Relaxed structures from a DFT study of interstitial Ag in GeO2 (P42/mnm)

They can include metastable forms and reference structures, such as a clean host or a free molecule. Learned potentials proposed many of the starting structures, and made any amorphous part.

A periodic cell (AgGe32O64, net moment 1 μB), relaxed in HSE06 with forces of up to 0.12 eV/Å left:
97
Lattice="0 8.8233 -5.7402 8.8233 0 -5.7402 -8.8233 0 -5.7402" pbc="T T T"
O 0.585 7.774 -15.722
O -1.414 7.491 -14.334
Ge -0.049 8.813 -14.34
O 0.862 3.644 -12.949
O -0.866 5.304 -12.93
Ge -2.21 6.617 -12.916
Ge 2.224 6.647 -12.922
O -3.509 8.001 -12.947
O 0.855 7.981 -12.922
O 5.262 7.973 -12.923
O 1.143 1.651 -11.564
O -5.555 7.211 -11.556
O -1.337 3.089 -11.488
O 3.071 3.123 -11.496
Ge 4.429 4.443 -11.487
Ge -0.011 4.463 -11.508
O -3.062 5.767 -11.488
O 1.357 5.795 -11.492
O 5.753 5.765 -11.484
O -1.351 7.497 -11.49
O 3.072 7.495 -11.488
O 7.383 7.474 -11.505
Ge 8.62 8.802 -11.509
Ge -2.215 2.232 -10.055
O -3.538 3.556 -10.058
O 5.284 3.565 -10.053
O -0.863 5.3 -10.058
O 3.556 5.277 -10.052
Ge -2.185 6.623 -10.055
Ge 2.217 6.639 -10.058
O 0.866 7.979 -10.053
O -0.893 0.875 -10.045
Ge 2.172 2.435 -10.034
O 0.844 3.67 -10.036
O -5.246 5.188 -10.037
Ge -6.575 6.426 -10.035
Ge 6.589 6.618 -10.034
O -3.504 7.978 -10.045
O 5.257 7.984 -10.049
Ge -4.419 0.029 -8.619
O -3.057 1.38 -8.611
O 1.352 1.378 -8.646
O -5.746 3.067 -8.618
O -1.336 3.096 -8.63
O 3.049 3.122 -8.593
O 7.498 3.095 -8.611
Ge -4.381 4.389 -8.6
Ge 4.435 4.419 -8.625
Ge 8.812 4.439 -8.626
Ge -0.019 4.468 -8.599
O -7.448 5.735 -8.594
O -3.063 5.76 -8.629
O 1.346 5.789 -8.618
O 5.749 5.762 -8.611
O -5.752 7.479 -8.648
O -1.342 7.475 -8.611
O 3.069 7.484 -8.619
O -5.249 0.876 -7.154
O -0.838 0.882 -7.183
O 3.569 0.875 -7.182
Ge -2.16 2.247 -7.202
Ge 2.2 2.209 -7.181
Ge 6.633 2.239 -7.176
Ge -6.638 2.279 -7.203
O -3.532 3.564 -7.172
O 0.846 3.57 -7.191
O 5.289 3.553 -7.19
O 3.562 5.216 -7.207
O -5.246 5.287 -7.19
O -0.867 5.292 -7.171
Ge -2.239 6.609 -7.202
Ge 2.236 6.579 -7.201
O 0.85 7.98 -7.155
Ge -4.194 0.055 -5.766
O -2.957 1.382 -5.765
O 3.066 3.062 -5.752
Ge 4.433 4.394 -5.766
O 1.351 5.732 -5.756
Ge 0.011 0.011 -5.743
Ge 4.412 0.022 -5.743
O 1.353 1.362 -5.748
O 5.775 1.359 -5.749
O -1.329 3.092 -5.744
Ge -0.004 4.413 -5.747
Ag -6.613 0.027 -5.03
O -0.833 0.872 -4.31
O 3.558 0.877 -4.313
Ge -2.165 2.239 -4.294
Ge 2.206 2.217 -4.318
O 0.868 3.579 -4.312
O -0.86 5.291 -4.313
O -4.975 1.079 -4.242
Ge -4.349 0.04 -2.859
Ge 0.019 0.004 -2.88
O -2.984 1.366 -2.853
O 1.353 1.372 -2.88
O -0.894 0.853 -1.469

A periodic cell (AgGe32O64, charge -1), relaxed in HSE06 with forces of up to 0.22 eV/Å left:
97
Lattice="0 8.8233 -5.7402 8.8233 0 -5.7402 -8.8233 0 -5.7402" pbc="T T T"
O 0.824 7.957 -15.811
O -1.292 7.423 -14.38
Ge 0.008 8.811 -14.357
O 1.328 5.756 -14.342
O -3.41 7.945 -13.074
O 0.858 3.622 -12.936
O -0.853 5.268 -12.909
Ge -2.167 6.583 -12.942
Ge 2.223 6.63 -12.918
O 0.868 7.966 -12.915
O 5.253 7.97 -12.905
O 1.053 1.589 -11.483
O -1.339 3.067 -11.481
O 3.029 3.093 -11.481
Ge -4.401 4.411 -11.481
Ge 0.012 4.419 -11.481
Ge 4.404 4.415 -11.481
O -3.057 5.768 -11.481
O 1.353 5.777 -11.481
O 5.748 5.756 -11.48
O -5.703 6.988 -11.482
O -1.355 7.483 -11.481
O 3.068 7.47 -11.481
O 7.43 7.463 -11.481
Ge -3.938 8.749 -11.481
Ge -2.208 2.21 -10.055
O -3.538 3.543 -10.053
O -0.853 5.268 -10.054
O 5.253 7.971 -10.055
O -0.908 0.832 -10.027
Ge 2.193 2.307 -9.983
O 5.263 3.544 -10.048
O 0.857 3.621 -10.027
O -5.252 5.196 -10.011
O 3.558 5.27 -10.046
Ge -6.639 6.478 -10.04
Ge -2.167 6.583 -10.019
Ge 2.223 6.63 -10.044
Ge 6.598 6.609 -10.04
O 0.868 7.966 -10.047
O -3.408 7.944 -9.887
O 3.62 1.129 -9.743
O -5.839 3.174 -8.669
Ge 4.394 0.036 -8.579
O -3.008 1.37 -8.631
O 1.303 1.383 -8.595
O -1.332 3.084 -8.629
O 7.493 3.084 -8.592
O 2.981 3.179 -8.55
Ge -4.399 4.388 -8.605
Ge -0.014 4.423 -8.595
Ge 4.424 4.389 -8.616
O -3.05 5.723 -8.597
O 5.774 5.724 -8.625
O 1.327 5.756 -8.62
O -1.291 7.423 -8.581
O -5.775 7.457 -8.637
O 3.048 7.457 -8.586
Ge 0.008 8.811 -8.605
O -5.212 1.117 -7.469
O -0.842 0.846 -7.185
Ge -2.155 2.239 -7.208
Ge 2.189 2.217 -7.164
Ge 6.617 2.211 -7.166
Ge -6.633 2.302 -7.237
O -3.561 3.544 -7.172
O 0.821 3.547 -7.178
O 5.285 3.543 -7.169
O 3.573 5.198 -7.211
O -5.265 5.27 -7.175
O -0.892 5.259 -7.185
Ge 2.184 6.48 -7.183
Ge -2.226 6.608 -7.181
O 0.827 7.959 -7.151
O 3.542 0.866 -7.127
Ge 0.005 0 -5.741
Ge 4.409 0.01 -5.74
Ge 8.693 0.009 -5.741
Ag -6.233 0.168 -5.724
O 5.772 1.349 -5.741
O -2.897 1.413 -5.741
O 1.329 1.362 -5.741
O -1.332 3.099 -5.74
O 3.043 3.075 -5.741
Ge -0.041 4.394 -5.741
O 1.236 5.68 -5.741
O 3.541 0.866 -4.354
O -0.843 0.846 -4.297
Ge -2.155 2.239 -4.273
Ge 2.189 2.217 -4.317
O 0.823 3.548 -4.303
O -0.891 5.259 -4.297
Ge 4.391 0.036 -2.901
O 1.301 1.383 -2.888
Ge -0.014 4.424 -2.887
O -3.004 1.369 -2.85
O -0.908 0.831 -1.455

A periodic cell (AgGe32O64, charge +3), relaxed in DD-RSH-CAM with forces of up to 0.22 eV/Å left:
97
Lattice="0 8.8233 -5.7402 8.8233 0 -5.7402 -8.8233 0 -5.7402" pbc="T T T"
O 0.768 7.961 -15.852
O -1.358 7.459 -14.36
O 1.321 5.749 -14.326
Ge -4.412 8.817 -14.344
Ge 4.412 8.817 -14.344
O 0.832 3.638 -12.909
O -0.867 5.279 -12.912
Ge -2.171 6.606 -12.902
Ge 2.207 6.637 -12.904
O -3.51 7.975 -12.908
O 0.861 7.99 -12.93
O 5.235 7.954 -12.926
O 1.289 1.61 -11.474
O -1.362 3.06 -11.474
O 3.079 3.125 -11.474
Ge 4.426 4.445 -11.474
Ge -0.043 4.467 -11.474
O 5.726 5.746 -11.474
O -3.053 5.767 -11.474
O 1.342 5.795 -11.474
O -5.703 7.217 -11.474
O 7.324 7.387 -11.474
O -1.348 7.492 -11.474
O 3.054 7.477 -11.474
Ge 8.42 8.719 -11.475
Ag -6.62 8.821 -11.474
Ge 4.391 8.815 -11.474
O -0.906 0.851 -10.04
Ge -2.245 2.221 -10.046
Ge 2.185 2.441 -9.991
O -3.549 3.547 -10.036
O 0.831 3.638 -10.039
O 5.286 3.567 -10.041
O -5.248 5.189 -10.039
O -0.867 5.28 -10.036
O 3.556 5.268 -10.022
Ge -6.6 6.387 -9.993
Ge -2.171 6.606 -10.046
Ge 2.206 6.637 -10.044
Ge 6.549 6.564 -10.003
O -3.51 7.974 -10.039
O 0.861 7.99 -10.019
O 5.235 7.953 -10.022
O 1.38 1.377 -8.666
O -5.797 7.448 -8.665
Ge -0.004 0.009 -8.604
O -3.059 1.368 -8.588
O -5.736 3.078 -8.623
O -1.341 3.068 -8.635
O 3.087 3.079 -8.585
O 7.483 3.068 -8.573
Ge -4.374 4.402 -8.589
Ge -0.041 4.425 -8.589
Ge 4.449 4.402 -8.619
Ge 8.782 4.425 -8.619
O 1.321 5.749 -8.622
O -3.076 5.758 -8.635
O 5.748 5.759 -8.573
O -1.358 7.459 -8.588
O 3.026 7.448 -8.543
O 3.546 0.837 -7.189
O -0.828 0.873 -7.186
Ge 2.2 2.189 -7.165
Ge 6.578 2.221 -7.162
Ge -2.142 2.263 -7.205
Ge -6.639 2.441 -7.217
O 5.274 3.547 -7.171
O -3.538 3.567 -7.166
O 0.851 3.558 -7.186
O 3.576 5.189 -7.169
O -5.267 5.268 -7.186
O -0.879 5.259 -7.167
Ge 2.223 6.386 -7.214
Ge -2.275 6.563 -7.205
O -5.184 0.865 -7.096
O 0.765 7.961 -7.097
Ge 0.016 0.012 -5.734
Ge -4.013 0.107 -5.733
O 1.354 1.35 -5.734
O 5.755 1.334 -5.734
O -2.917 1.439 -5.734
O 3.065 3.032 -5.734
O -1.319 3.08 -5.734
Ge -0.019 4.381 -5.734
Ge 4.45 4.36 -5.734
O 1.328 5.701 -5.734
O -5.182 0.866 -4.371
O 3.546 0.836 -4.279
O -0.828 0.873 -4.283
Ge 2.2 2.19 -4.303
Ge -2.142 2.263 -4.263
O 0.851 3.558 -4.282
O -0.878 5.26 -4.301
Ge -0.005 0.009 -2.864
O -3.058 1.368 -2.879
O 1.38 1.378 -2.803
O -0.906 0.852 -1.428

A periodic cell (AgGe32O64, charge +2, net moment 1 μB), relaxed in DD-RSH-CAM with forces of up to 0.23 eV/Å left:
97
Lattice="0 8.8233 -5.7402 8.8233 0 -5.7402 -8.8233 0 -5.7402" pbc="T T T"
O 0.736 7.927 -15.816
O -1.375 7.458 -14.352
O 1.334 5.753 -14.333
Ge -0.004 8.817 -14.348
O 0.839 3.663 -12.922
O -0.87 5.288 -12.912
Ge -2.184 6.608 -12.9
Ge 2.214 6.634 -12.91
O -3.513 7.98 -12.905
O 0.862 7.982 -12.924
O 5.234 7.959 -12.925
O 1.243 1.696 -11.474
O -1.357 3.067 -11.474
O 3.087 3.134 -11.474
Ge 4.425 4.44 -11.474
Ge -0.035 4.468 -11.474
O 5.729 5.747 -11.474
O -3.059 5.759 -11.474
O 1.347 5.797 -11.474
O -5.659 7.13 -11.474
O 7.324 7.401 -11.474
O -1.351 7.487 -11.474
O 3.057 7.48 -11.474
Ge 8.463 8.716 -11.474
Ge 4.394 8.822 -11.474
O -0.903 0.847 -10.043
Ge -2.232 2.218 -10.048
Ge 2.17 2.42 -10.012
O -3.546 3.539 -10.037
O 5.29 3.565 -10.041
O 0.839 3.663 -10.026
O -5.255 5.163 -10.026
O -0.871 5.287 -10.037
O 3.565 5.27 -10.024
Ge -6.587 6.405 -10.011
Ge -2.184 6.608 -10.048
Ge 2.213 6.634 -10.038
Ge 6.548 6.572 -10.003
O -3.513 7.979 -10.043
O 0.862 7.982 -10.024
O 5.234 7.959 -10.023
O 1.37 1.374 -8.66
O -5.786 7.452 -8.66
Ge -4.412 0.009 -8.6
Ge 4.412 0.009 -8.608
O -3.041 1.368 -8.596
O -5.75 3.073 -8.615
O -1.336 3.072 -8.633
O 3.073 3.073 -8.593
O 7.488 3.072 -8.576
Ge -4.383 4.39 -8.589
Ge -0.034 4.436 -8.589
Ge 4.441 4.39 -8.619
Ge 8.79 4.437 -8.619
O -3.081 5.755 -8.633
O 1.334 5.753 -8.615
O 5.743 5.755 -8.575
O -1.375 7.459 -8.597
Ge -0.004 8.817 -8.6
O 3.038 7.453 -8.548
O 3.546 0.844 -7.184
O -0.826 0.868 -7.185
Ge 2.194 2.192 -7.169
Ge 6.592 2.219 -7.161
Ge -2.141 2.255 -7.205
Ge -6.653 2.42 -7.196
O 5.278 3.539 -7.171
O -3.533 3.565 -7.167
O 0.843 3.556 -7.184
O 3.568 5.163 -7.182
O -5.259 5.27 -7.184
O -0.883 5.261 -7.167
Ge 2.237 6.405 -7.198
Ge -2.275 6.572 -7.205
O -5.152 0.9 -7.133
O 0.735 7.926 -7.133
Ag -6.62 0.003 -5.735
Ge 0.013 0.004 -5.734
Ge -4.055 0.111 -5.734
O 1.35 1.346 -5.734
O 5.758 1.341 -5.734
O -2.916 1.425 -5.734
O 3.061 3.03 -5.734
O -1.322 3.079 -5.734
Ge -0.017 4.386 -5.734
Ge 4.442 4.359 -5.734
O 1.32 5.693 -5.734
O 3.546 0.844 -4.284
O -5.151 0.9 -4.335
O -0.826 0.868 -4.283
Ge 2.194 2.192 -4.299
Ge -2.141 2.255 -4.262
O 0.843 3.556 -4.284
O -0.883 5.261 -4.301
O -3.041 1.367 -2.871
O 1.37 1.374 -2.808
O -0.903 0.847 -1.425

A periodic cell (AgGe32O64, charge +1), relaxed in DD-RSH-CAM with forces of up to 0.21 eV/Å left:
97
Lattice="0 8.8233 -5.7402 8.8233 0 -5.7402 -8.8233 0 -5.7402" pbc="T T T"
O 0.533 7.827 -15.755
Ge -0.076 8.808 -14.352
O -1.439 7.487 -14.337
O 0.86 3.669 -12.945
O -0.864 5.313 -12.938
Ge -2.216 6.62 -12.91
Ge 2.223 6.653 -12.94
O -3.524 7.999 -12.915
O 0.853 7.994 -12.942
O 5.253 7.975 -12.932
O 1.199 1.702 -11.526
O -1.349 3.099 -11.489
O 3.086 3.131 -11.48
Ge 4.426 4.445 -11.484
Ge -0.027 4.489 -11.512
O -3.052 5.757 -11.49
O 1.356 5.814 -11.501
O 5.737 5.766 -11.486
O -5.603 7.158 -11.524
O -1.346 7.492 -11.492
O 3.064 7.495 -11.499
O 7.342 7.451 -11.503
Ge 8.573 8.743 -11.488
O -0.902 0.89 -10.061
Ge -2.216 2.231 -10.057
Ge 2.112 2.483 -10.054
O -3.537 3.543 -10.056
O 5.295 3.577 -10.052
O -0.864 5.314 -10.055
Ge -6.519 6.377 -10.054
Ge -2.184 6.625 -10.057
Ge 2.218 6.648 -10.057
O -3.494 7.963 -10.061
O 0.822 3.713 -10.038
O -5.226 5.145 -10.038
O 3.559 5.281 -10.05
Ge 6.563 6.602 -10.029
O 0.868 7.989 -10.042
O 5.238 7.986 -10.04
O 1.362 1.401 -8.679
O -5.761 7.455 -8.678
Ge -4.425 0.027 -8.599
O -3.047 1.382 -8.604
O -5.747 3.056 -8.609
O -1.336 3.097 -8.632
O 3.053 3.102 -8.626
O 7.509 3.091 -8.604
Ge -4.371 4.374 -8.594
Ge 4.432 4.412 -8.631
Ge 8.815 4.444 -8.632
Ge -0.03 4.484 -8.593
O -7.452 5.754 -8.624
O -3.064 5.76 -8.631
O 1.347 5.802 -8.608
O 5.737 5.765 -8.604
O -1.352 7.474 -8.603
O 3.057 7.479 -8.599
O -0.828 0.881 -7.193
O 3.572 0.862 -7.203
Ge 2.202 2.204 -7.201
Ge 6.639 2.237 -7.17
Ge -6.643 2.306 -7.19
Ge -2.144 2.257 -7.208
O 5.287 3.543 -7.196
O -3.531 3.565 -7.169
O 0.847 3.582 -7.199
O 3.562 5.188 -7.205
O -5.247 5.274 -7.197
O -0.87 5.291 -7.169
Ge -2.255 6.599 -7.208
Ge 2.242 6.552 -7.188
O -5.227 0.867 -7.123
O 0.827 7.991 -7.123
O -2.915 1.405 -5.763
O 1.36 1.362 -5.759
O 5.77 1.364 -5.75
O 3.067 3.042 -5.761
Ge 4.449 4.37 -5.772
Ge 0.019 0.011 -5.745
Ge 4.404 0.023 -5.745
Ge -4.145 0.113 -5.747
O -1.314 3.091 -5.747
Ge -0.003 4.411 -5.744
O 1.334 5.724 -5.741
Ag -6.61 0.021 -5.031
O -0.814 0.871 -4.301
O 3.556 0.867 -4.302
O -4.924 1.024 -4.277
Ge 2.206 2.209 -4.316
Ge -2.14 2.255 -4.289
O 0.865 3.575 -4.31
O -0.872 5.279 -4.312
Ge -4.322 0.046 -2.871
Ge 0.024 0.007 -2.861
O -2.959 1.369 -2.856
O 1.365 1.377 -2.859
O -0.875 0.857 -1.435

A periodic cell (AgGe32O64, charge -1), relaxed in DD-RSH-CAM with forces of up to 0.13 eV/Å left:
97
Lattice="0 8.8233 -5.7402 8.8233 0 -5.7402 -8.8233 0 -5.7402" pbc="T T T"
O 0.821 7.966 -15.808
O -1.291 7.421 -14.385
Ge 0.008 8.815 -14.359
O 1.331 5.755 -14.345
O -3.397 7.957 -13.087
O 0.852 3.622 -12.934
O -0.853 5.267 -12.909
Ge -2.168 6.588 -12.948
Ge 2.222 6.63 -12.917
O 0.864 7.97 -12.915
O 5.249 7.979 -12.906
O 1.09 1.589 -11.483
O -1.342 3.065 -11.481
O 3.03 3.086 -11.481
Ge -4.4 4.414 -11.481
Ge 0.009 4.42 -11.481
Ge 4.405 4.411 -11.481
O -3.054 5.778 -11.481
O 1.355 5.779 -11.481
O 5.751 5.761 -11.481
O -5.723 6.957 -11.482
O -1.358 7.479 -11.481
O 3.063 7.464 -11.481
O 7.43 7.463 -11.481
Ge -3.921 8.751 -11.481
Ge -2.209 2.211 -10.054
O -3.539 3.549 -10.055
O -0.853 5.267 -10.053
O 5.249 7.979 -10.055
O -0.9 0.837 -10.033
Ge 2.194 2.304 -9.981
O 5.262 3.549 -10.048
O 0.852 3.622 -10.028
O -5.247 5.189 -10.008
O 3.562 5.264 -10.049
Ge -6.639 6.467 -10.043
Ge -2.168 6.587 -10.013
Ge 2.222 6.629 -10.045
Ge 6.6 6.61 -10.042
O 0.864 7.97 -10.047
O -3.396 7.956 -9.874
O 3.588 1.121 -9.719
O -5.845 3.175 -8.668
Ge 4.39 0.038 -8.582
O -3.007 1.379 -8.63
O 1.294 1.398 -8.591
O -1.335 3.082 -8.627
O 7.489 3.082 -8.595
O 2.976 3.18 -8.552
Ge -4.399 4.388 -8.604
Ge -0.017 4.421 -8.596
Ge 4.424 4.389 -8.617
Ge 8.807 4.421 -8.625
O -3.047 5.729 -8.594
O 5.777 5.729 -8.628
O 1.33 5.755 -8.617
O -5.779 7.443 -8.634
O -1.29 7.421 -8.576
O 3.044 7.442 -8.589
Ge 0.009 8.815 -8.603
O -5.244 1.111 -7.495
O -0.837 0.843 -7.188
Ge -2.153 2.239 -7.207
Ge 2.189 2.217 -7.165
Ge 6.616 2.212 -7.168
Ge -6.632 2.3 -7.239
O -3.561 3.549 -7.173
O 5.284 3.549 -7.167
O 0.817 3.551 -7.179
O 3.577 5.191 -7.214
O -5.262 5.263 -7.173
O -0.891 5.254 -7.187
Ge 2.183 6.47 -7.179
Ge -2.223 6.61 -7.179
O 0.824 7.968 -7.153
O 3.546 0.86 -7.124
Ge 0.006 0.001 -5.741
Ge 4.408 0.011 -5.74
Ge 8.704 0.011 -5.741
Ag -6.219 0.141 -5.725
O -2.874 1.414 -5.741
O 1.332 1.366 -5.741
O 5.777 1.357 -5.741
O -1.331 3.099 -5.74
O 3.039 3.072 -5.741
Ge -0.044 4.393 -5.741
O 1.226 5.672 -5.741
O 3.546 0.861 -4.357
O -0.837 0.843 -4.295
Ge -2.154 2.238 -4.274
Ge 2.189 2.217 -4.316
O 0.818 3.552 -4.302
O -0.891 5.255 -4.295
Ge 4.388 0.038 -2.899
O -3.004 1.378 -2.85
O 1.293 1.398 -2.892
O -0.9 0.836 -1.449

A periodic cell (AgGe32O64, net moment 1 μB), relaxed in DD-RSH-CAM:
97
Lattice="0 8.8233 -5.7402 8.8233 0 -5.7402 -8.8233 0 -5.7402" pbc="T T T"
O 0.545 7.821 -15.742
O -1.434 7.489 -14.335
Ge -0.069 8.815 -14.342
O 0.862 3.664 -12.947
O -0.866 5.312 -12.937
Ge -2.216 6.621 -12.911
Ge 2.225 6.652 -12.935
O -3.521 7.999 -12.924
O 0.854 7.989 -12.932
O 5.26 7.973 -12.924
O 1.19 1.691 -11.541
O -1.345 3.099 -11.491
O 3.088 3.131 -11.488
Ge 4.426 4.443 -11.484
Ge -0.023 4.483 -11.513
O -3.055 5.758 -11.491
O 1.357 5.808 -11.497
O 5.742 5.764 -11.485
O -5.6 7.171 -11.535
O -1.347 7.493 -11.491
O 3.068 7.494 -11.493
O 7.355 7.455 -11.501
Ge 8.588 8.759 -11.492
O -0.902 0.891 -10.053
Ge -2.215 2.23 -10.057
Ge 2.128 2.468 -10.051
O -3.535 3.547 -10.056
O 5.294 3.573 -10.051
O -0.866 5.31 -10.056
Ge -6.534 6.393 -10.051
Ge -2.185 6.626 -10.057
Ge 2.218 6.644 -10.058
O -3.494 7.961 -10.053
O 0.826 3.7 -10.04
O -5.229 5.159 -10.04
O 3.557 5.28 -10.05
Ge 6.57 6.606 -10.029
O 0.867 7.985 -10.048
O 5.245 7.986 -10.044
O 1.353 1.394 -8.661
O -5.754 7.463 -8.662
Ge -4.424 0.029 -8.606
O -3.05 1.384 -8.605
O -5.745 3.064 -8.617
O -1.337 3.099 -8.631
O 3.052 3.107 -8.616
O 7.508 3.094 -8.605
Ge -4.373 4.38 -8.596
Ge 4.43 4.412 -8.63
Ge 8.816 4.445 -8.631
Ge -0.027 4.478 -8.596
O -7.452 5.749 -8.616
O -3.062 5.757 -8.63
O 1.345 5.793 -8.617
O 5.739 5.763 -8.605
O -1.349 7.472 -8.605
O 3.062 7.481 -8.609
O -0.835 0.882 -7.185
O 3.571 0.867 -7.192
Ge 2.199 2.204 -7.195
Ge 6.639 2.235 -7.171
Ge -6.636 2.299 -7.2
Ge -2.15 2.255 -7.206
O 5.288 3.545 -7.196
O -3.529 3.566 -7.171
O 0.845 3.579 -7.197
O 3.562 5.195 -7.206
O -5.245 5.278 -7.196
O -0.872 5.29 -7.171
Ge -2.248 6.601 -7.205
Ge 2.235 6.559 -7.198
O -5.235 0.874 -7.139
O 0.836 7.982 -7.141
O -2.929 1.401 -5.762
O 1.357 1.362 -5.754
O 5.771 1.362 -5.75
O 3.066 3.049 -5.758
Ge 4.445 4.375 -5.772
Ge 0.016 0.01 -5.744
Ge 4.408 0.023 -5.743
Ge -4.16 0.098 -5.75
O -1.318 3.093 -5.745
Ge -0.001 4.412 -5.744
O 1.334 5.724 -5.749
Ag -6.612 0.026 -5.031
O -0.821 0.87 -4.304
O 3.557 0.871 -4.308
O -4.934 1.03 -4.264
Ge 2.205 2.213 -4.318
Ge -2.146 2.251 -4.289
O 0.866 3.576 -4.31
O -0.871 5.283 -4.311
Ge -4.329 0.038 -2.861
Ge 0.023 0.004 -2.867
O -2.965 1.367 -2.854
O 1.361 1.376 -2.87
O -0.88 0.855 -1.446

A periodic cell (AgGe32O64, charge +1), relaxed in HSE06 with forces of up to 0.13 eV/Å left:
97
Lattice="0 8.8233 -5.7402 8.8233 0 -5.7402 -8.8233 0 -5.7402" pbc="T T T"
O 0.843 7.987 -15.825
Ge -0.023 4.476 -14.365
O -1.347 7.476 -14.352
O 3.065 7.487 -14.353
O 1.344 5.797 -14.348
O 0.836 3.688 -12.923
O -0.863 5.306 -12.904
Ge -2.185 6.625 -12.904
Ge 2.218 6.643 -12.904
O -3.509 7.975 -12.907
O 0.869 7.984 -12.914
O 5.249 7.983 -12.915
O -1.342 3.094 -11.473
O 3.074 3.118 -11.474
Ge -4.383 4.383 -11.452
Ge 4.427 4.444 -11.476
Ge -0.018 4.475 -11.45
O -3.058 5.763 -11.472
O 1.355 5.803 -11.466
O 5.746 5.766 -11.475
O -1.349 7.495 -11.47
O 3.068 7.497 -11.466
O 7.366 7.465 -11.457
Ge 8.601 8.776 -11.46
O 1.158 1.671 -11.416
O -5.566 7.19 -11.42
O 5.29 3.563 -10.051
O -0.883 0.855 -10.026
Ge -2.188 2.238 -10.047
Ge 2.182 2.288 -10.024
O -3.536 3.548 -10.027
O 0.864 3.654 -10.015
O -5.263 5.205 -10.015
O -0.865 5.309 -10.026
O 3.575 5.28 -10.029
Ge -6.583 6.569 -10.024
Ge -2.212 6.619 -10.047
Ge 2.224 6.648 -10.032
Ge 6.577 6.606 -10.016
O -3.518 8.001 -10.028
O 0.858 7.987 -10.028
O 5.255 7.973 -10.033
Ge -4.341 0.045 -8.616
Ge 0.02 0.004 -8.608
Ge 4.403 0.029 -8.608
O -2.975 1.364 -8.625
O 1.359 1.37 -8.612
O 5.772 1.38 -8.612
O -5.772 3.11 -8.612
O -1.319 3.093 -8.614
O 3.078 3.059 -8.608
O 7.488 3.095 -8.588
Ge -4.39 4.417 -8.593
Ge -0.01 4.44 -8.592
Ge 4.445 4.382 -8.624
O 1.373 5.746 -8.613
O -3.08 5.764 -8.613
O 5.758 5.761 -8.589
O -1.424 7.492 -8.624
O 3.065 7.471 -8.556
Ge -0.058 8.809 -8.615
O -0.825 0.874 -7.175
O 3.555 0.874 -7.174
O -4.956 1.065 -7.221
Ge -2.154 2.246 -7.189
Ge 2.205 2.215 -7.163
Ge 6.608 2.231 -7.163
Ge -6.678 2.454 -7.179
O -3.534 3.57 -7.167
O 0.867 3.577 -7.17
O 5.286 3.551 -7.164
O 3.585 5.171 -7.183
O -5.267 5.279 -7.169
O -0.866 5.286 -7.167
Ge 2.273 6.407 -7.179
Ge -2.245 6.611 -7.189
O 0.565 7.788 -7.222
Ag -6.612 0.025 -6.45
Ge 0.014 0.01 -5.737
Ge 4.41 0.023 -5.737
Ge -4.175 0.08 -5.722
O -2.94 1.39 -5.717
O 1.355 1.36 -5.726
O 5.773 1.361 -5.73
O -1.322 3.091 -5.735
O 3.069 3.054 -5.726
Ge -0.003 4.413 -5.736
O 1.348 5.737 -5.732
O -5.242 0.87 -4.345
O -0.83 0.883 -4.291
O 3.566 0.869 -4.288
Ge 2.2 2.208 -4.292
Ge -2.152 2.25 -4.276
O 0.848 3.576 -4.287
O -0.868 5.293 -4.311
O 1.359 1.386 -2.815
O -0.889 0.878 -1.426
